Calculated properties

HSE06 predicts that Na2SrPbCl6 [R3, rhombohedral] has a computed maximum bandgap in the neighbourhood of the Fermi energy of 5.352 eV and a computed gap between the highest occupied and lowest unoccupied levels of 5.352 eV.

In experiments on GeSe (Pnma), the band gap is 1.0 eV (single crystal, optical absorption). CAM-B3LYP predicts that orthorhombic germanium(II) selenide has a computed maximum bandgap in the neighbourhood of the Fermi energy of 4.287 eV and a computed gap between the highest occupied and lowest unoccupied levels of 4.287 eV.

OFR2 predicts that a substitutional zirconium impurity at the tungsten site in tetragonal barium tungsten oxide (1 in 8) has a computed maximum bandgap in the neighbourhood of the Fermi energy of 4.078 eV and a computed gap between the highest occupied and lowest unoccupied levels of 0.000 eV.

r2SCAN+D4 predicts that ordered AlTeCl0.5I0.5 [Cm, monoclinic] has a computed maximum bandgap in the neighbourhood of the Fermi energy of 2.204 eV and a computed gap between the highest occupied and lowest unoccupied levels of 2.204 eV.

r2SCAN0 predicts that a neutral Ga-on-In antisite in InGaAlSb3 [Cm] (36-atom cell) has a computed maximum bandgap in the neighbourhood of the Fermi energy of 1.845 eV and a computed gap between the highest occupied and lowest unoccupied levels of 1.845 eV.

HSE06 gives Cl substituting for I (site 1 of 2) in CoI3 [C2/m] (1 in 24) a computed maximum bandgap in the neighbourhood of the Fermi energy of 1.632 eV and a computed gap between the highest occupied and lowest unoccupied levels of 1.632 eV.

HSE06 gives neutral antisite aluminum on the arsenic sublattice (site 1 of 6) in In2Al5As6Sb [Cm, monoclinic] (42-atom cell) (remark: doubtful: the moment doesn't fit the electron count, so bands are partly filled on this k-mesh) a computed maximum bandgap in the neighbourhood of the Fermi energy of 0.244 eV, a computed gap between the highest occupied and lowest unoccupied levels of 0.000 eV, a total magnetic moment per cell of 1 Bohr magnetons and a largest on-site spin moment of 0.244 Bohr magnetons.

When CdSiAs2 (I-42d) is measured, the band gap is 1.52 eV. DD-r2SCANH gives chalcopyrite CdSiAs2 [I-42d] a computed maximum bandgap in the neighbourhood of the Fermi energy of 1.497 eV and a computed gap between the highest occupied and lowest unoccupied levels of 1.497 eV.